First-principles data

Calculations on W12TaMo (space group P-1) with DFT-r2SCAN yield a lattice parameter a of 5.262 Å, a lattice constant b of 5.263 Å, a unit-cell edge length c of 9.410 Å, a crystallographic density Dx of 18.40 g cm⁻³, a mean NN distance of 2.736 Å and a minimum first-shell coordination distance d_min of Ta of 2.744 Å.

With PBE+D3(BJ), we obtain for InSb₃S₆ (space group R3m) a lattice parameter a of 3.868 Å, a unit-cell edge length c of 53.80 Å, a crystallographic density Dx of 4.806 g cm⁻³, a mean NN distance of 2.670 Å, a minimum first-shell coordination distance d_min of Sb of 2.649 Å and a largest Sb–ligand distance in the first coordination shell of 2.875 Å.

With DFT-r2SCAN, we obtain for Bi₂RuFeO₆ (space group R3) a lattice parameter a of 5.626 Å, a unit-cell edge length c of 13.71 Å, a crystallographic density Dx of 8.891 g cm⁻³, a mean NN distance of 2.079 Å, a minimum first-shell coordination distance d_min of Fe of 1.975 Å and a largest Fe–ligand distance in the first coordination shell of 2.121 Å.

Calculations on ZrTaSiGe (space group Pmm2) ((010)-plane biaxial strain: +0.5%) with DFT-PBEsol yield a lattice parameter a of 3.743 Å, a lattice constant b of 7.604 Å, a unit-cell edge length c of 4.797 Å, a crystallographic density Dx of 9.070 g cm⁻³, a mean NN distance of 2.652 Å and a minimum first-shell coordination distance d_min of Zr of 2.708 Å.

With DFT-PBEsol, we obtain for HfTaSi₂ (space group R3̄m) a lattice parameter a of 3.663 Å, a unit-cell edge length c of 18.11 Å, a crystallographic density Dx of 9.841 g cm⁻³, a mean NN distance of 2.580 Å, a minimum first-shell coordination distance d_min of Hf of 2.636 Å and a largest Hf–ligand distance in the first coordination shell of 2.636 Å.

With DFT-PBE, we obtain for Hf₂TaSiO₈ (space group P4̄m2) (at 1.5 GPa) a lattice parameter a of 3.504 Å, a unit-cell edge length c of 10.46 Å, a crystallographic density Dx of 8.968 g cm⁻³ and a mean NN distance of 1.979 Å.

With DFT-r2SCAN, we obtain for ZnSbBiS (space group P4/nmm) (at 3 GPa) a lattice parameter a of 4.509 Å, a unit-cell edge length c of 9.145 Å, a crystallographic density Dx of 7.648 g cm⁻³, a mean NN distance of 2.733 Å and an average of the 4 shortest interatomic distances from the S site of 2.647 Å.

Calculations on LiInB2C2 (space group P-3m1) with DFT-PBEsol yield a lattice parameter a of 2.793 Å, a unit-cell edge length c of 8.786 Å, a crystallographic density Dx of 4.683 g cm⁻³ and a mean NN distance of 1.933 Å.

With DFT-r2SCAN, we obtain for TaSi₅C₆ (space group P3m1) a lattice parameter a of 3.119 Å, a unit-cell edge length c of 15.64 Å, a crystallographic density Dx of 4.957 g cm⁻³, a mean NN distance of 1.908 Å, a minimum first-shell coordination distance d_min of Si of 1.883 Å and a largest Si–ligand distance in the first coordination shell of 1.918 Å.

With DFT-PBEsol, we obtain for NiAs-type palladium monoantimonide (at 4 GPa) a lattice parameter a of 4.043 Å, a unit-cell edge length c of 5.519 Å, a crystallographic density Dx of 9.699 g cm⁻³, a mean NN distance of 2.712 Å, a minimum first-shell coordination distance d_min of Pd of 2.712 Å and a largest Pd–ligand distance in the first coordination shell of 2.760 Å. Measurements on PdSb (NiAs type, P63/mmc) at ambient pressure find a = 4.078, c = 5.593 Å. Measurements on PdSb (sudburyite, P63/mmc) at ambient pressure find a density of 9.41 g/cm³ (calculated from X-ray cell).

With DFT-PBE, we obtain for TbCo₃Ga₂ (space group P6/mmm) a lattice parameter a of 8.984 Å and a unit-cell edge length c of 3.838 Å. In experiments on it, a = 8.813, c = 4.063 Å (diffraction).

Calculations on NbWTe4 (space group P-6m2) (+2% biaxial strain in the (0001) plane) with rev-vdW-DF2 yield a lattice parameter a of 3.673 Å, a unit-cell edge length c of 13.72 Å, a crystallographic density Dx of 8.157 g cm⁻³, a mean NN distance of 2.783 Å, a minimum first-shell coordination distance d_min of W of 2.761 Å and a largest W–ligand distance in the first coordination shell of 2.761 Å.

With DFT-PBEsol, we obtain for Sr₂PbZrO₆ (space group P4/mmm) (at 4.5 GPa) a lattice parameter a of 4.145 Å, a unit-cell edge length c of 8.242 Å, a crystallographic density Dx of 6.681 g cm⁻³, a mean NN distance of 2.225 Å, a minimum first-shell coordination distance d_min of O of 2.023 Å and a largest O–ligand distance in the first coordination shell of 2.098 Å.

Calculations on Ti5Se4 (space group I4/m) (-1.5% biaxial strain in the (001) plane) with DFT-r2SCAN yield a lattice parameter a of 9.535 Å, a unit-cell edge length c of 3.528 Å, a crystallographic density Dx of 5.748 g cm⁻³, a mean NN distance of 2.575 Å, a minimum first-shell coordination distance d_min of Ti of 2.564 Å and a largest Ti–ligand distance in the first coordination shell of 2.829 Å.

With DFT-PBE, we obtain for Cd₃HgZn₂Te₆ (space group P3m1) (at 4.5 GPa) a lattice parameter a of 4.398 Å, a unit-cell edge length c of 21.98 Å, a crystallographic density Dx of 6.468 g cm⁻³, a mean NN distance of 2.685 Å, a minimum first-shell coordination distance d_min of Te of 2.603 Å and a largest Te–ligand distance in the first coordination shell of 2.766 Å.

With DFT-PBEsol, we obtain for Ge₅Sn (space group P2/m) ((001)-plane biaxial strain: +1.2%) a lattice parameter a of 7.238 Å, a lattice constant b of 4.173 Å, a unit-cell edge length c of 10.03 Å, a crystallographic density Dx of 5.283 g cm⁻³, a mean NN distance of 2.506 Å and a minimum first-shell coordination distance d_min of Ge of 2.461 Å.

With DFT-PBE, we obtain for a 2D sheet of SnGe₃Se₄ a lattice parameter a of 4.045 Å, a lattice constant b of 8.657 Å, a mean NN distance of 2.581 Å, a thickness d from the bottommost to the topmost atom of 2.771 Å, a minimum first-shell coordination distance d_min of Se of 2.530 Å and a largest Se–ligand distance in the first coordination shell of 3.102 Å.

With PBE+D3(BJ), we obtain for Sb2OSe2 (space group P4/nmm) a lattice parameter a of 3.946 Å, a unit-cell edge length c of 14.04 Å, a crystallographic density Dx of 6.342 g cm⁻³, a mean NN distance of 2.516 Å, a minimum first-shell coordination distance d_min of O of 2.316 Å and a largest O–ligand distance in the first coordination shell of 2.316 Å.

Calculations on aluminum orthotantalate (AlTaO₄) (space group C2/c) ((001)-plane biaxial strain: +1.5%) with DFT-PBEsol yield a lattice parameter a of 6.424 Å, a lattice constant b of 10.16 Å, a unit-cell edge length c of 4.717 Å, a crystallographic density Dx of 7.869 g cm⁻³, a mean NN distance of 1.845 Å and a minimum first-shell coordination distance d_min of Al of 1.813 Å. When unstrained AlTaO4 (alumotantite, Pbcn) is measured, the density is 7.47 g/cm³.

With DFT-PBEsol, we obtain for La₃FeAl₂O₉ (space group P4/mmm) (at 8 GPa) a lattice parameter a of 3.742 Å, a unit-cell edge length c of 11.27 Å, a crystallographic density Dx of 7.059 g cm⁻³, a mean NN distance of 2.022 Å, a minimum first-shell coordination distance d_min of Al of 1.858 Å and a largest Al–ligand distance in the first coordination shell of 1.871 Å.

Calculations on Na3PtMnO4 (space group Cmcm) with PBE+U yield a lattice parameter a of 5.799 Å, a lattice constant b of 8.202 Å and a unit-cell edge length c of 10.97 Å.

With DFT-PBE, we obtain for CoAg2Cu (space group R3m) (-2% uniaxial strain along [0001]) a lattice parameter a of 2.770 Å, a unit-cell edge length c of 26.45 Å, a crystallographic density Dx of 9.581 g cm⁻³, a mean NN distance of 2.616 Å, a minimum first-shell coordination distance d_min of Cu of 2.500 Å and a largest Cu–ligand distance in the first coordination shell of 2.770 Å.

With DFT-PBE, we obtain for Nd₂S₂Te (space group P3̄m1) a lattice parameter a of 4.628 Å, a unit-cell edge length c of 7.725 Å, a crystallographic density Dx of 5.564 g cm⁻³ and a mean NN distance of 2.898 Å. In experiments on it, a = 4.611, c = 7.695 Å (diffraction).

With DFT-r2SCAN, we obtain for InGaO₃ (space group R3c) ((112̄0)-plane biaxial strain: -0.8%) a lattice parameter a of 5.242 Å, a unit-cell edge length c of 13.71 Å, a crystallographic density Dx of 7.051 g cm⁻³, a mean NN distance of 1.975 Å, a minimum first-shell coordination distance d_min of In of 2.107 Å and a largest In–ligand distance in the first coordination shell of 2.262 Å.

Calculations on SnSiGe₂ (space group P3m1) (uniaxial strain ε = -2.4% along [112̄0]) with DFT-PBE yield a lattice parameter a of 4.176 Å, a unit-cell edge length c of 13.76 Å, a crystallographic density Dx of 4.743 g cm⁻³, a mean NN distance of 2.499 Å, a minimum first-shell coordination distance d_min of Ge of 2.415 Å and a largest Ge–ligand distance in the first coordination shell of 2.680 Å.

With PBE+D3(BJ), we obtain for Ti₂P₂As₃I₃ (space group Cm) (uniaxial strain ε = -1.5% along [010]) a lattice parameter a of 6.908 Å, a lattice constant b of 10.94 Å, a unit-cell edge length c of 6.753 Å, a crystallographic density Dx of 5.242 g cm⁻³, a mean NN distance of 2.442 Å and a minimum first-shell coordination distance d_min of As of 2.247 Å.

With PBE+D3(BJ), we obtain for HfZrS₂Se₂ (space group P3̄m1) (uniaxial strain ε = +3% along [11̄00]) a lattice parameter a of 3.753 Å, a unit-cell edge length c of 11.72 Å, a crystallographic density Dx of 5.812 g cm⁻³, a mean NN distance of 2.613 Å, a minimum first-shell coordination distance d_min of Se of 2.660 Å and a largest Se–ligand distance in the first coordination shell of 2.683 Å.

Calculations on ReMn₅Pt₂ (space group P4/mmm) ((001)-plane biaxial strain: +3%) with DFT-PBE yield a lattice parameter a of 3.888 Å, a unit-cell edge length c of 7.249 Å, a crystallographic density Dx of 12.89 g cm⁻³, a mean NN distance of 2.648 Å, a minimum first-shell coordination distance d_min of Pt of 2.638 Å and a largest Pt–ligand distance in the first coordination shell of 2.750 Å.

With r2SCAN+D3(BJ), we obtain for tetragonal plumbous oxide a lattice parameter a of 3.992 Å, a crystallographic density Dx of 9.244 g cm⁻³ and a mean NN distance of 2.322 Å. When it is measured, a = 3.99 Å (red, tetragonal, X-ray diffraction) and the density is 9.334 g/cm³ (litharge, tetragonal, X-ray).

With PBE+U, we obtain for Na₂Fe₂B₂O₇ (space group P3̄1c) a lattice parameter a of 5.029 Å and a unit-cell edge length c of 15.62 Å.

Calculations on NaSn2As2 (space group R-3m) with DFT-PBEsol yield a lattice parameter a of 4.007 Å, a unit-cell edge length c of 27.46 Å, a crystallographic density Dx of 5.351 g cm⁻³ and a mean NN distance of 2.764 Å. Experimentally, it has a = 4.004, c = 27.594 Å (trigonal layered, SnAs bilayers, hexagonal setting, powder XRD).

Calculations on Ba₃ZrTi₂O₉ (space group Amm2) ((001)-plane biaxial strain: +1%) with DFT-r2SCAN yield a lattice parameter a of 4.121 Å, a lattice constant b of 5.805 Å, a unit-cell edge length c of 17.16 Å, a crystallographic density Dx of 6.009 g cm⁻³, a mean NN distance of 2.144 Å and a minimum first-shell coordination distance d_min of Ti of 1.891 Å.